Crystal & Space group & System & Theory & Remark & Result & measured \\
\hline
Ir5Ag & P4/mmm & on the lattice of Ir5Cu & PET-OMAD-S (machine-learned potential) & - & second-order elastic constant C$_{44}$ 235.0 GPa; Hill-averaged Poisson ratio 0.269; longitudinal sound velocity v$_{l}$ (polycrystalline) 5.583 km s⁻¹; transverse acoustic velocity v$_{T}$ in polycrystalline form 3.140 km s⁻¹; Debye temperature derived from elastic moduli 434.6 K & - \\
Co$_{2}$B$_{3}$ & No. 194 & - & MACE-MPA-0 (machine-learned potential) & doubtful: it relaxed to a cell whose proportions differ from the given one's by over 8% & second-order elastic constant C$_{44}$ 167.2 GPa; Hill-averaged Poisson ratio 0.355; longitudinal sound velocity v$_{l}$ (polycrystalline) 7.545 km s⁻¹; transverse acoustic velocity v$_{T}$ in polycrystalline form 3.581 km s⁻¹; Debye temperature derived from elastic moduli 602.0 K & - \\
Al$_{2}$Ru & No. 225 & - & r²SCAN & - & second-order elastic constant C$_{44}$ 44.65 GPa; Hill-averaged Poisson ratio 0.352; longitudinal sound velocity v$_{l}$ (polycrystalline) 6.132 km s⁻¹; transverse acoustic velocity v$_{T}$ in polycrystalline form 2.929 km s⁻¹; Debye temperature derived from elastic moduli 385.8 K & Al2Ru (orthorhombic TiSi2 type, Fddd): Debye temperature = 520 K (ceramic, from elastic constants, ultrasonic pulse echo) \\
Ag2CuSn & P3m1 & - & PET-OMat-S (machine-learned potential) & - & second-order elastic constant C$_{44}$ 10.58 GPa; Hill-averaged Poisson ratio 0.439; longitudinal sound velocity v$_{l}$ (polycrystalline) 3.139 km s⁻¹; transverse acoustic velocity v$_{T}$ in polycrystalline form 1.037 km s⁻¹; Debye temperature derived from elastic moduli 132.6 K & - \\
Hg$_{3}$BeS$_{4}$ & No. 215 & - & r²SCAN & - & second-order elastic constant C$_{44}$ 31.28 GPa; Hill-averaged Poisson ratio 0.348; longitudinal sound velocity v$_{l}$ (polycrystalline) 3.771 km s⁻¹; transverse acoustic velocity v$_{T}$ in polycrystalline form 1.821 km s⁻¹; Debye temperature derived from elastic moduli 215.8 K & - \\
Al$_{3}$AuNb$_{2}$ & No. 166 & - & GGA-PBEsol & - & second-order elastic constant C$_{44}$ 109.4 GPa; Hill-averaged Poisson ratio 0.226; longitudinal sound velocity v$_{l}$ (polycrystalline) 6.215 km s⁻¹; transverse acoustic velocity v$_{T}$ in polycrystalline form 3.699 km s⁻¹; Debye temperature derived from elastic moduli 485.6 K & - \\
LuPt$_{5}$As & P4/mmm, no. 123 & - & PET-OMat-S (machine-learned potential) & - & second-order elastic constant C$_{44}$ 61.04 GPa; Hill-averaged Poisson ratio 0.342; longitudinal sound velocity v$_{l}$ (polycrystalline) 3.921 km s⁻¹; transverse acoustic velocity v$_{T}$ in polycrystalline form 1.922 km s⁻¹; Debye temperature derived from elastic moduli 249.9 K & - \\
Pt$_{4}$Sc$_{5}$Si & No. 123 & - & PET-OMat-S (machine-learned potential) & - & second-order elastic constant C$_{44}$ 47.03 GPa; Hill-averaged Poisson ratio 0.367; longitudinal sound velocity v$_{l}$ (polycrystalline) 4.257 km s⁻¹; transverse acoustic velocity v$_{T}$ in polycrystalline form 1.952 km s⁻¹; Debye temperature derived from elastic moduli 249.4 K & - \\
CuRhSc$_{2}$ & No. 225 & - & vdW-DF3-opt1 & - & second-order elastic constant C$_{44}$ 51.53 GPa; Hill-averaged Poisson ratio 0.342; longitudinal sound velocity v$_{l}$ (polycrystalline) 5.317 km s⁻¹; transverse acoustic velocity v$_{T}$ in polycrystalline form 2.603 km s⁻¹; Debye temperature derived from elastic moduli 342.8 K & - \\
Ni$_{3}$Pt$_{12}$Co & No. 123 & - & EAM (force field) & - & second-order elastic constant C$_{44}$ 97.93 GPa; Hill-averaged Poisson ratio 0.371; longitudinal sound velocity v$_{l}$ (polycrystalline) 4.389 km s⁻¹; transverse acoustic velocity v$_{T}$ in polycrystalline form 1.985 km s⁻¹; Debye temperature derived from elastic moduli 277.2 K & - \\
ScYCSe & No. 186 & - & r²SCAN & - & second-order elastic constant C$_{44}$ 78.83 GPa; Hill-averaged Poisson ratio 0.225; longitudinal sound velocity v$_{l}$ (polycrystalline) 6.465 km s⁻¹; transverse acoustic velocity v$_{T}$ in polycrystalline form 3.853 km s⁻¹; Debye temperature derived from elastic moduli 481.5 K & - \\
MnMgF$_{6}$ & No. 149 & - & GGA-PBEsol & - & second-order elastic constant C$_{44}$ 53.10 GPa; highest spin moment of any atom 2.679 Bohr magnetons; E$_{MCA}$ (positive: easy axis, negative: easy plane) -0.009 meV per atom; K$_{u}$ -0.131 MJ/m³; Hill-averaged Poisson ratio 0.246; longitudinal sound velocity v$_{l}$ (polycrystalline) 5.696 km s⁻¹ & - \\